First-principles data

formula, symmetry, case, functional, result, measured
LuNa3F6, P21/m, -, r2SCAN, energy of formation -3.52 eV/atom, -
Cu8P, I4/mmm, -, r2SCAN, net moment 0.00 μB/atom, -
MS2-LiB, P63/mmc, -, r2SCAN, energy of formation -0.20 eV/atom, -
PbSO3, P21/m, -, r2SCAN, volume 14.7 Å³/atom, volume 14.77 Å³/atom (diffraction)
HfSeS, R3m, -, HSE06+D3, energy of formation -1.64 eV/atom, -
Mo2NaS4, C2/m, "wavelength: 633, thickness: 10", PBEsol, yellowness b* 0.00; chroma C* 1; share of sunlight that a flat surface absorbs 67 %; transmittance of daylight through a film 10 nm thick 44 %; width of the hyperbolic range of photon energy 0.16 eV; contrast of the reflectance between polarisations at 633 nm 14 points, -
CoZr2, I4/mcm, -, r2SCAN+rVV10, largest atomic moment 0.82 μB; magnetisation 0.00 T; size of the spin polarisation at Fermi level 0.0 %; lead of parallel spins over the best other order -16 meV per magnetic atom, -
InKTe2, I4/mcm, -, r2SCAN+rVV10, "lowest optical vibration at Γ 52 cm⁻¹; highest vibration at Γ, with the longitudinal shift 190 cm⁻¹", -
AuKSe, Pmma, -, r2SCAN, energy of formation -0.83 eV/atom, -
AlTlSe2, I4/mcm, -, "r2SCAN, of the electrons alone, at long wavelengths", birefringence 0.105; refractive index 2.761, -
CdZr2, I4/mmm, -, PBEsol, energy of formation -0.15 eV/atom, -
TiCsI3, P63/mmc, -, r2SCAN+rVV10, volume 38.9 Å³/atom, -
BaCsAs, P4/nmm, -, r2SCAN+rVV10, density 4.31 g/cm³; energy above competing phases 50 meV/atom; cohesive energy 2.99 eV/atom, -
CoLiSeS, P3m1, -, r2SCAN, energy of formation -0.80 eV/atom, -
Hg2Zn3C4N4Cl2, Cm, -, r2SCAN+rVV10, volume 25.3 Å³/atom, -
HgAg2Y, Pmmn, -, r2SCAN+rVV10, "spin polarisation of the current, negative for the minority spin 0.0 %; root-mean-square Fermi velocity 5.34 10⁵ m/s; lowest plasma frequency of any direction 3.64 eV; resistivity times mean free path 15.4 10⁻¹⁶ Ω m²; resistivity times mean free path, along the best axis 11.7 10⁻¹⁶ Ω m²; resistivity times mean free path, along the worst axis 20.2 10⁻¹⁶ Ω m²", -
BiSrO2I, Cmcm, -, r2SCAN, "highest vibration at Γ, without the longitudinal shift 537 cm⁻¹; strongest Raman line between 120 and 400 cm⁻¹ 167 cm⁻¹; scattering efficiency of the strongest Raman line between 120 and 400 cm⁻¹ 139.2 10⁻⁹ per cm and steradian; scattering efficiency of all the Raman lines between 120 and 400 cm⁻¹, longitudinal ones aside 463.2 10⁻⁹ per cm and steradian; share of the strongest Raman line between 120 and 400 cm⁻¹ in the spectrum's area 11 %", -
Tl2BaH2, P-3m1, -, r2SCAN, density 8.06 g/cm³; energy above competing phases 82 meV/atom; cohesive energy 2.48 eV/atom; states at Fermi level 0.05 per eV per atom, -
K2CsOI, P4/mmm, -, r2SCAN+rVV10, density 3.58 g/cm³; energy above competing phases 55 meV/atom; cohesive energy 2.79 eV/atom, -
CsIn(CO3)2, C2/c, -, r2SCAN, net moment 0.00 μB/atom, -
AlI3, Pnma, -, r2SCAN+rVV10, "highest vibration at Γ, without the longitudinal shift 417 cm⁻¹; strongest Raman line between 120 and 400 cm⁻¹ 134 cm⁻¹; scattering efficiency of the strongest Raman line between 120 and 400 cm⁻¹ 664.6 10⁻⁹ per cm and steradian; scattering efficiency of all the Raman lines between 120 and 400 cm⁻¹, longitudinal ones aside 758.6 10⁻⁹ per cm and steradian; share of the strongest Raman line between 120 and 400 cm⁻¹ in the spectrum's area 40 %", -
Ca2SiS4, Pnma, -, PBEsol, volume 24.1 Å³/atom, -
AlWO4, C2/m, -, r2SCAN+U, depth of the polar well 0.0 meV per atom; barrier to reversing the polarisation 0.0 meV per atom, -
GaCsH3, R-3m, -, r2SCAN, net moment 0.00 μB/atom, -